Computed values

crystal; symmetry; theory; volume [Å³ per atom]; measured
beta-Ge3N4; P63/m; r2SCAN-L; 12.4; -
kagome CsTi3Bi5; -; LAK; 33.4; -
ErSi; Cmcm; rev-vdW-DF2; 20.7; volume = 20.52 Å³/atom (diffraction)
BaGa4Se7; Pc; AM05; 26.6; volume = 26.01 Å³/atom (93 K, diffraction)
skutterudite IrAs3; -; r²SCAN; 19.3; volume = 18.97 Å³/atom (diffraction)
antifluorite Na2Se; Fm-3m; HSE06+D3; 24.1; volume = 26.31 Å³/atom (diffraction)
wurtzite CuH; -; r²SCAN; 7.9; volume = 8.36 Å³/atom (diffraction)
Al2W3O12; Pbcn; r²SCAN; 15.4; -